First-principles data

MgZnSi$_{2}$O$_{6}$ in No. 15 was studied in DFT-r2SCAN, where its calculated band gap equals 4.69 eV. Within B3LYP, In$_{3}$GaP$_{4}$ in No. 38 (fixed In$_{3}$GaAs$_{4}$ cell) is found to have a calculated band gap of 1.16 eV. Experiment gives In0.75Ga0.25P (P63mc) a band gap of 1.6 eV (nanostructure, 10 K, photoluminescence assigned to band-to-band emission). 6H-ZnS in No. 186 (initial space group P63mc, form 2) was studied in HSE06@PBE, where its calculated band gap equals 3.17 eV. Experimentally, it has a band gap of 3.84 eV (6H). rock-salt MgSe in No. 225 was studied in HSE06@PBE, where its calculated band gap equals 2.69 eV. Experimentally, MgSe (zinc blende, F-43m) has a band gap of 4.05 eV (300 K). Al$_{2}$TaNbO$_{8}$ in No. 44 (fixed Cr$_{2}$TaNbO$_{8}$ cell) was studied in DFT-HSE06, where its calculated band gap equals 3.82 eV. BaSe$_{3}$ in No. 113 (+2.25% equibiaxial strain in (001), other strain components zero) was studied in vdW-DF-cx, where its calculated band gap equals 0.94 eV. In the lab, unstrained BaSe3 (P-421m) shows a band gap of 1.6 eV (powder, optical absorption edge). Ag$_{2}$CuIn in No. 156 (P = 6 GPa) was studied in DFT-PBEsol, where its calculated band gap equals 0.00 eV. Within GW (G₀W₀@PBE), 2H-SiC (-1.2% (10$\bar{1}$0) biaxial strain) is found to have a calculated band gap of 3.10 eV. When unstrained SiC (2H, P63mc) is measured, the band gap is 3.3 eV. Within DFT-HSE06, LaLuSc$_{2}$O$_{6}$ in No. 164 is found to have a calculated band gap of 4.85 eV. ScCo3B2 in P6/mmm (+1.5% biaxial strain in the (11-20) plane) was studied in revPBE, where its calculated band gap equals 0.00 eV. BaAl$_{2}$ in No. 227 was studied in rev-vdW-DF2, where its calculated band gap equals 0.00 eV. CdZnGa4O8 in C2/m (-1% biaxial strain in the (001) plane) was studied in HSE06@PBE, where its calculated band gap equals 2.38 eV. Ta$_{6}$PtAl in No. 115 was studied in DFT-PBEsol, where its calculated band gap equals 0.00 eV. Within DFT-PBEsol, HgF2 in Fm-3m (at 2.5 GPa) is found to have a calculated band gap of 0.79 eV. Sc in No. 166 was studied in SCAN, where its calculated band gap equals 0.00 eV. Measurements on Sc (phase not stated) find a band gap of 0 eV (metallic, no gap). GaAlPAs in No. 25 (uniaxial strain ∥ [010]: -2.4%, transverse dimensions constant) was studied in PBE0@PBE, where its calculated band gap equals 2.32 eV. Within HSE06+D4, In$_{4}$Al$_{2}$P$_{3}$N$_{3}$ in No. 8 is found to have a calculated band gap of 0.00 eV. Within PBE0@PBE, In4SeS3 in P3m1 is found to have a calculated band gap of 2.04 eV. Zr$_{3}$CN$_{2}$ in No. 12 (56% unlike-species pairs, C2/m ordering) was studied in DFT (LDA), where its calculated band gap equals 0.00 eV. Within PBE+D3(BJ), AlTaSe4 in P-6m2 (at 1.5 GPa) is found to have a calculated band gap of 0.00 eV. Ca$_{2}$TiSnO$_{6}$ in No. 38 was studied in HSEsol, where its calculated band gap equals 4.32 eV. Within GFN1-xTB (tight binding), TiO2 in Fd-3m (-2.4% uniaxial strain along [001]) is found to have a calculated band gap of 3.15 eV. In the lab, unstrained TiO2 (phase not stated) shows a band gap of 3.03 eV (0 K). Sn5ZnO6 in Cm was studied in DFT-HSE06, where its calculated band gap equals 1.39 eV. Al3B5N8 in Pmm2 was studied in HSE06@PBE, where its calculated band gap equals 4.26 eV.